First-principles data

Q: What does r2SCAN give for a (105)-oriented surface of calcium iridium germanide (CaIr$_2$Ge$_2$) in I4/mmm?
A: The vacuum work function is 3.68 eV.

Task: estimate the r2SCAN+rVV10 result for LaNiRhIn intermetallic in Pmma.
Answer: average volume per atom 20.0 A^3/atom

Task: estimate the r2SCAN+U result for Ti3GeO8 in C222.
Answer: bulk modulus B$_0$ 200 GPa

Q: What does r2SCAN give for iron antimonide (FeSb$_2$) in Pnnm?
A: The net magnetization is 0.14 Bohr magnetons per atom.

Task: estimate the r2SCAN result for Ba$_3$FeSbO$_7$ in Cmcm.
Answer: modulus of rigidity (G) 57 GPa and Young's modulus 146 GPa

Q: What does r2SCAN+rVV10 give for the (131) surface of RaBiO2I in Cmcm?
A: The surface formation energy is 0.49 J m-2.

Task: estimate the DD-r2SCANH with spin-orbit coupling result for strontium zinc molybdenum oxide (Sr$_2$ZnMoO$_6$) in P2$_1$/c.
Answer: calculated band-gap energy 4.25 eV
In the lab, Sr2ZnMoO6 (I4/m) shows a band gap of 2.7 eV (powder, diffuse reflectance).

Q: What does r2SCAN+U+rVV10 give for calcium copper tin oxide (CaCu$_3$Sn$_4$O$_{12}$) in Im$\bar{3}$?
A: The calculated band-gap energy is 2.24 eV.

Q: What does r2SCAN give for ordered MgSe$_{0.8}$S$_{0.2}$ in R$\bar{3}$m?
A: The modulus of rigidity (G) is 48 GPa and the Young's modulus is 117 GPa.

Q: What does r2SCAN give for Cu2SiSeS2 in Imm2?
A: The bulk modulus B$_0$ is 82 GPa.

Task: estimate the r2SCAN result for MgScO(BO$_3$) in Pmc2$_1$.
Answer: modulus of rigidity (G) 74 GPa and Young's modulus 190 GPa

Q: What does HSE06 give for lanthanum tin fluoride (LaSnF$_7$) in P2$_1$/c?
A: The calculated direct gap E$_g$^dir is 7.83 eV.

Q: What does r2SCAN give for a (102)-oriented surface of ScNiGa$_5$ intermetallic in P4/mmm (spin-restricted)?
A: The vacuum work function is 4.28 eV.

Task: estimate the r2SCAN result for BaSi(PO$_4$)$_2$ in C2/m.
Answer: average volume per atom 12.5 A^3/atom

Q: What does r2SCAN give for TiGeO$_4$ in Cmmm?
A: The crystal density is 5.13 g/cc and the ΔE vs. competing phases is 14 meV/atom.

Q: What does r2SCAN give for Fe$_7$Ga intermetallic in I4/mmm?
A: The modulus of rigidity (G) is 60 GPa and the Young's modulus is 161 GPa.

Q: What does r2SCAN give for Ni$_5$Ir intermetallic in C2/m?
A: The average volume per atom is 11.3 A^3/atom.

Q: What does r2SCAN give for tantalum iron germanide (Ta$_2$Fe$_3$Ge) in P6$_3$/mmc?
A: The modulus of rigidity (G) is 105 GPa and the Young's modulus is 266 GPa.

Q: What does r2SCAN give for the (101) surface of BaLa2O4 in Pnma?
A: The surface formation energy is 0.88 J m-2.

Q: What does r2SCAN give for the (11-1) surface of ZrSnO4 in P2/c?
A: The VBM depth below vacuum is 7.20 eV.

Task: estimate the diffusion Monte Carlo on cohesion (with LDA's fixed nodes, against r2SCAN) result for potassium bromide (KBr) in Pm$\bar{3}$m.
Answer: diffusion Monte Carlo correction to the cohesive energy 0.12 eV/atom

Q: What does r2SCAN give for ScVMo in Imma?
A: The average volume per atom is 17.7 A^3/atom.

Task: estimate the QSGW with the vertex result for ZrAuIn intermetallic in F$\bar{4}$3m.
Answer: bandgap E$_g$ (QSGW + vertex) 0.53 eV and E$_g$^dir (QSGW + vertex) 0.62 eV

Task: estimate the r2SCAN+U+rVV10 result for Cs$_6$Na$_2$MnW$_6$O$_{24}$·12H$_2$O in R$\bar{3}$m (remark: the magnetic order is undecided).
Answer: largest local moment 2.72 μ_B, saturation magnetic polarisation J$_s$ 0.04 T and magnetic energy difference ΔE = E$_{other}$ − E$_{FM}$ (lowest-energy other order) 0.0 meV per magnetic atom